Simulation summary

TaTl3Te4 [I-43m] by PET-OMat-S (machine-learned potential) → G_VRH 2.91 GPa, modulus of elasticity (Hill average) 8.22 GPa, second-order elastic constant C11 28.68 GPa, second-order elastic constant C12 8.86 GPa, second-order elastic constant C44 0.86 GPa, ν (Hill average) 0.411
Al2CuZr [P4/mmm] by DFT (PBEsol) → second-order elastic constant C13 79.17 GPa, second-order elastic constant C33 198.0 GPa, second-order elastic constant C44 96.10 GPa, ν (Hill average) 0.235, polycrystalline longitudinal elastic wave velocity vl 6.404 km/s, aggregate shear-wave velocity VS 3.771 km/s
LuMn2Si2 [I4/mmm] by DFT (PBEsol) (remark: without LO-TO splitting) → highest phonon wavenumber at q = 0 (without LO–TO splitting) 447 1/cm
IrW3 [Pm-3n] by HSE06 hybrid DFT → N(E) within ~0.2 eV of EF 0.726 states/eV per atom, G_VRH 158.9 GPa, modulus of elasticity (Hill average) 413.4 GPa, second-order elastic constant C11 683.8 GPa, second-order elastic constant C12 177.3 GPa, second-order elastic constant C44 115.2 GPa
AlNiCo2 [P4/mmm] by r2SCAN+rVV10 → V/N 11.2 Å3/atom
CdZnMgSe2Te [Cm] by PET-OMAD-S (machine-learned potential) → aggregate shear-wave velocity VS 1.842 km/s, ΘD (elastic) 204.0 K
Sn2Rh2Ba [I4/mmm] by DFT (PBEsol) → lowest zone-center optical phonon frequency (negative if imaginary) 87.94 1/cm
CdSnGeZnSe4 [Pm] by r2SCAN meta-GGA (remark: doubtful) → low-frequency dielectric constant 17.0
Mo6Ta2Ti [P-31m] by PET-OMat-S (machine-learned potential) → G_VRH 75.96 GPa, modulus of elasticity (Hill average) 204.4 GPa, second-order elastic constant C11 323.2 GPa, second-order elastic constant C12 167.6 GPa, second-order elastic constant C13 178.9 GPa, second-order elastic constant C33 286.3 GPa
γ′-AlPt3, -0.8% equibiaxial strain in (110) by CHGNet 0.3.0 (machine-learned potential) → lowest zone-center optical phonon frequency (negative if imaginary) 46.16 1/cm
Co2HfB2 [I4/mmm] by HSE06 hybrid DFT (remark: doubtful: it includes the strain energy of another functional's geometry) → formation enthalpy -0.48 eV atom⁻¹
B1 TlCl by DFT (PBEsol) → second-order elastic constant C44 3.30 GPa, ν (Hill average) 0.352 [lab value: TlCl (Pm-3m): Poisson's ratio = 0.33]
Sn5RhCa [P4/mmm] by HSE06 hybrid DFT → lowest zone-center optical phonon frequency (negative if imaginary) 28.53 1/cm
Ni2ZrSi2 [I4/mmm], -1.2% equibiaxial strain in (001) by TM → V/N 13.3 Å3/atom [lab value: unstrained Ni2ZrSi2 (I4/mmm): volume = 13.61 Å³/atom (diffraction)]
Zr3S2Se4 [R3] by rVV10 → formation enthalpy -1.44 eV atom⁻¹
Ti3VSi2Ge2 [Pmmm] by DFT-LDA → N(E) within ~0.2 eV of EF 0.680 states/eV per atom
Bi2KRbF8 [C2/m] by DFT (PBEsol) → formation enthalpy -2.58 eV atom⁻¹
1T-HfSe2 [P-3m1] by rev-vdW-DF2 (remark: doubtful: two programs disagree under rev-vdW-DF2) → calculated bandgap 0.44 eV [lab value: band gap = 1.13 eV (CdI2 type, indirect, optical absorption)]
NiCuP [F-43m] by PET-OMat-S (machine-learned potential) → G_VRH 49.38 GPa, modulus of elasticity (Hill average) 133.3 GPa, second-order elastic constant C11 200.6 GPa, second-order elastic constant C12 121.2 GPa, second-order elastic constant C44 57.13 GPa, ν (Hill average) 0.350
vacancy-ordered double perovskite SnRb2Br6 [Fm-3m] by DD-r2SCANH → calculated minimum direct band gap 3.877 eV
LiNbO3-type MgSiO3 by rigid-ion Morse (force field) → lowest zone-center optical phonon frequency (negative if imaginary) 200.7 1/cm
SrCaO2 [P4/nmm], 2 + 2 superlattice by DFT (PBEsol) → V/N 15.3 Å3/atom
Mg5CaP4 [P-3m1] by r2SCAN+D3(BJ)-ATM → orientationally averaged electronic relative permittivity εr,∞ 7.414, static refractive index n(0) averaged over directions 2.723, birefringence Δn (ne − no) 0.087
In2Hf2N [R-3m] by HSE12 → V/N 18.6 Å3/atom